Calculated properties

crystal & space group & case & method & remark & result & experiment \\
\hline
Co$_{2}$Mg & Fd-3m & uudd state & DFT-PBEsol & - & largest single-site spin moment (m$_{max}$) 0.487 μ_B & - \\
TaZn$_{7}$ & Fm-3m & +3% uniaxial deformation along [111], cell otherwise fixed & OFR2 & - & calculated band-gap energy 0.00 eV & - \\
wurtzite InAs & P63mc & +6.75% shear strain between [0001] and [1-100] & DFT-HSE06 & - & calculated minimum direct band gap 0.353 eV; energy relative to the unstrained structure 10.98 meV atom⁻¹; τ$_{shear}$ 1.812 GPa & InAs (wurtzite, P63mc): band gap = 0.44 eV (nanostructure, 300 K, polarized photocurrent spectroscopy) \\
W2Co3Al & P4/mmm & on the lattice of Ti2Co3Al & PBEsol+SOC & - & magnetic moment per atom 0.63 μB/atom & - \\
CoLiPbZr & P4$_{2}$/mmc & - & r²SCAN+rVV10 & - & magnetic moment per atom 0.15 μB/atom & - \\
bcc Sn & - & P = 3 GPa & DFT-PBEsol & - & DOS near E$_{F}$ (about ±0.2 eV) 0.543 states/eV per atom; mean magnitude of the group velocity on the Fermi surface 15.60 10⁵ m/s & - \\
Fe$_{3}$Mn$_{2}$ & I4/mmm & - & PET-OMat-S (machine-learned potential) & - & G$_{H}$ 80.02 GPa; E$_{VRH}$ 208.7 GPa; elastic tensor component C$_{11}$ 248.1 GPa; elastic tensor component C$_{12}$ 144.4 GPa; elastic tensor component C$_{13}$ 146.3 GPa; elastic tensor component C$_{33}$ 228.6 GPa & - \\
Al$_{2}$Mo$_{2}$Ti & P4/mbm & biaxially strained by -1.2% in the (110) plane & DFT-PBEsol & - & calculated band-gap energy 0.00 eV & - \\
Lu2TaNbN4O2 & Pm & - & MACE-MPA-0 (machine-learned potential) & without LO-TO splitting & highest Γ-point phonon frequency 778 cm⁻¹ & - \\
HgKRbSb & P-6m2 & - & DFT (LDA) & doubtful: it includes the strain energy of another functional's geometry & enthalpy of formation -0.28 eV atom⁻¹ & - \\
AsCdP & C2 & P = 2 GPa & PET-OMAD-S (machine-learned potential) & - & cell volume per atom 19.7 A^3/atom & - \\
Co4Ag3 & I4/mmm & - & DFT-r2SCAN & doubtful: it relaxed to a cell whose proportions differ from the given one's by over 8% & DOS near E$_{F}$ (about ±0.2 eV) 0.612 states/eV per atom; electron spin polarization in an energy window around E$_{F}$ -57.92 %; largest single-site spin moment (m$_{max}$) 2.027 μ_B & - \\
AsSe$_{2}$ & R-3m & cell parameters taken from SbSe$_{2}$ & r²SCAN+D3(BJ) & - & mean nearest-neighbor separation 2.676 Å; average of the 6 shortest interatomic distances from the As site 2.676 Å & - \\
CoGe$_{2}$PdPt$_{2}$ & P-6m2 & - & DFT-HSE06 & - & DOS near E$_{F}$ (about ±0.2 eV) 0.386 states/eV per atom & - \\
SrCaPb2Se4 & Imma & - & DFT-PBEsol & doubtful & electron effective mass m* 0.25 m₀ & - \\
Mn2Pt5Co & P3m1 & +1.5% biaxial strain in the (0001) plane & DFT-r2SCAN & - & DOS near E$_{F}$ (about ±0.2 eV) 0.651 states/eV per atom; electron spin polarization in an energy window around E$_{F}$ 11.94 %; largest single-site spin moment (m$_{max}$) 4.007 μ_B & - \\
FeCo5Ge2 & I4/mmm & - & MACE-MPA-0 (machine-learned potential) & without LO-TO splitting & highest Γ-point phonon frequency 220 cm⁻¹ & - \\
Cr$_{3}$Nb$_{2}$Ru & R-3m & - & DFT-r2SCAN & - & cell volume per atom 14.1 A^3/atom & - \\
cubic perovskite O$_{3}$SiSr & - & biaxially strained by -1% in the (001) plane & DFT-r2SCAN & doubtful & directional harmonic mean hole mass ⟨1/m$_{h}$*⟩⁻¹ 0.908 m₀ & - \\
CuH$_{6}$IrLi$_{2}$ & P-3m1 & - & DFT (LDA) & - & elastic tensor component C$_{13}$ 0.72 GPa; elastic tensor component C$_{33}$ 254.1 GPa; elastic tensor component C$_{44}$ 0.70 GPa; Poisson's ratio (Voigt–Reuss–Hill average) 0.327 & - \\
MgMn$_{2}$NbO$_{6}$ & P1 & - & HSE12 & - & S-wave velocity of the polycrystalline material 3.712 km/s; Debye characteristic temperature from elastic data 557.4 K & - \\
CuAgPtNiAl4 & Pmmm & - & DFT (LDA) & - & cell volume per atom 13.2 A^3/atom & - \\
C$_{16}$H$_{6}$S$_{6}$ & C2/c & P = 1.5 GPa & rVV10 & - & cell volume per atom 11.7 A^3/atom & C16H6S6 (C2/c) at ambient pressure: volume = 12.73 Å³/atom (160 K, diffraction) \\
TiRuNiSi3 & Pm & - & DFT-PBEsol & - & DOS near E$_{F}$ (about ±0.4 eV) 0.445 states/eV per atom & - \\
Gd$_{2}$O$_{7}$Si$_{2}$ & C2/m & - & DFT-r2SCAN & - & cell volume per atom 13.5 A^3/atom & Gd2O7Si2 (P-1): volume = 12.29 Å³/atom (diffraction) \\
Pt2CoAl3 & P4/mmm & on the lattice of Rh2CoAl3 & OFR2 & - & calculated band-gap energy 0.00 eV & - \\
Cd$_{3}$MgS$_{2}$Te$_{2}$ & Pmm2 & - & DFT-r2SCAN & - & maximum first-shell bond length around magnesium 2.765 Å & - \\
C$_{2}$H$_{18}$CdN$_{2}$O$_{12}$S$_{2}$ & P-1 & biaxially strained by -0.8% in the (001) plane & rVV10 & - & cell volume per atom 9.0 A^3/atom & unstrained C2H18CdN2O12S2 (P-1): volume = 9.09 Å³/atom (293 K, diffraction) \\
BTe & Fmm2 & - & M08-HX & doubtful: the k-points may have missed a band edge, or a crossing of bands & calculated band-gap energy 3.82 eV & - \\
RuNi3Al4 & P4/mmm & - & DFT-HSE06 & - & enthalpy of formation -0.80 eV atom⁻¹ & - \\
AgAu2Fe4 & Cmmm & - & DFT-PBEsol & - & enthalpy of formation 0.24 eV atom⁻¹ & - \\
LiAlSe2 & I-42d, tetragonal & - & DFT-PBEsol & - & G$_{H}$ 16.98 GPa; E$_{VRH}$ 44.55 GPa; elastic tensor component C$_{11}$ 55.80 GPa; elastic tensor component C$_{12}$ 25.87 GPa; elastic tensor component C$_{13}$ 35.03 GPa & - \\